CuO, sheet / PBEsol / N(E) within ~0.2 eV of E_F 0.431 states/eV per atom
PbGaAg4Mn2 in R-3m, No. 166 / PBEsol / magnetization M 1.0 μ_B/atom
Ti2W2S3Se5 in Pm, No. 6 / PBE+D3(BJ) / average volume per atom 19 Å³ per atom
BiInS in P3m1, No. 156 / PBEsol / average volume per atom 25 Å³ per atom
NiSnPF in P4/mmm, No. 123, P = 12 GPa / PBE / N(E) within ~0.2 eV of E_F 0.838 states/eV per atom / Fermi velocity averaged over the Fermi surface 2.658 10⁵ m/s / DOS spin polarization near E_F -76.10 % / largest on-site spin moment 0.620 μB
GeSi5 in P3m1, No. 156, P = 3 GPa / PET-MAD-S 1.6 (machine-learned potential) (remark: without LO-TO splitting) / highest optical phonon frequency at Γ 521 cm⁻¹
Ni3Pd3Rb4S8 in C2, No. 5, +1% (001) biaxial strain / r2SCAN / hole effective mass m_h* harmonically averaged over directions 2.622 m₀ / elastic strain energy 0.569 meV atom⁻¹ / average of the two in-plane principal stresses (tension taken as positive) 0.379 GPa
MoW2GeSi5 in Cm, No. 8, -3% uniaxial strain parallel to [001] / PBE / distance from germanium to the furthest atom in its first coordination sphere 2.669 angstrom / average transverse strain 0.637 %
RuCo2NiSi8 in R3m, -1% biaxial strain in the (10-10) plane / PET-OMat-S (machine-learned potential) / elastic strain energy 1.582 meV atom⁻¹ / average of the two in-plane principal stresses (tension taken as positive) -1.886 GPa
TiSi5C6 in R3, No. 146 / PBE / average volume per atom 11 Å³ per atom
NiPdLa4O8 in C2/m, No. 12, P = 1.5 GPa / PET-OMat-S (machine-learned potential) (remark: not the ground state) / average volume per atom 15 Å³ per atom
Bi-I, -0.5% (0001) biaxial strain / PBEsol / N(E) within ~0.2 eV of E_F 0.099 states/eV per atom / elastic strain energy 0.409 meV atom⁻¹ / average of the two in-plane principal stresses (tension taken as positive) -0.372 GPa
cubic Laves phase Zn2Zr / PBEsol / a 7.266 angstrom / crystallographic density D_x 7.687 g/cm3 / mean NN distance 2.717 angstrom / shortest center-to-vertex distance in the Zr coordination polyhedron 3.012 angstrom / distance from zirconium to the furthest atom in its first coordination sphere 3.146 angstrom; vs measured: a = 7.396 Å (MgCu2 (C15) type, at 35 at.% Zr), density 7.16 g/cm³ (cubic)
BiAg4 in Ccce, No. 68, P = 1.5 GPa / r2SCAN / distance from silver to the furthest atom in its first coordination sphere 2.939 angstrom / volume change -1.864 %
C14 Laves phase TiFe2 in P63/mmc, -1% biaxial strain in the (11-20) plane / EAM (force field) / elastic strain energy 2.665 meV atom⁻¹ / average of the two in-plane principal stresses (tension taken as positive) -3.220 GPa
ScIn2GaO6 in R3, -2% biaxial strain in the (0001) plane / PBE / ε_⊥ (normal to the (0001) plane) 1.898 %
Cr3TaSi4 in R3, No. 146, uniaxially strained by +3% along [0001], zero transverse strain / PET-OMat-S (machine-learned potential) / elastic strain energy 11.42 meV atom⁻¹ / tension-positive uniaxial stress 8.917 GPa
alpha-Ga2O3 in R-3c, No. 167, (0001) plane strained biaxially by +2%, remaining dimensions unchanged / LDA / calculated E_gap 2.2 eV; vs measured: unstrained Ga2O3 (α, corundum, R-3c): band gap 5.1 eV
TiSc4N4P in Cm, No. 8, -3% (100) biaxial strain / PBEsol / a 10.83 angstrom / b 3.088 angstrom / length of lattice vector c 7.886 angstrom / crystallographic density D_x 4.518 g/cm3 / mean NN distance 2.159 angstrom / shortest center-to-vertex distance in the Sc coordination polyhedron 2.109 angstrom
Ge2TeSe, sheet, +1% uniaxial strain along a shortest lattice vector / RPBE / CBM effective mass 0.12 m₀
Ti3VO8 in Cmmm, started as Cmmm (form 1) / CHGNet 0.3.0 (machine-learned potential) / average volume per atom 11 Å³ per atom
AlY2N3 in Immm, No. 71 / SevenNet-l3i5+D3(BJ) (machine-learned potential) / bulk modulus B 169 GPa
FePtPdNi in Pmmm / PBE / magnetization M 1.2 μ_B/atom
orthorhombic tridymite (SiO2) in C222_1, No. 20 / PBE / average volume per atom 16 Å³ per atom; vs measured: volume 15.08 Å³/atom (diffraction)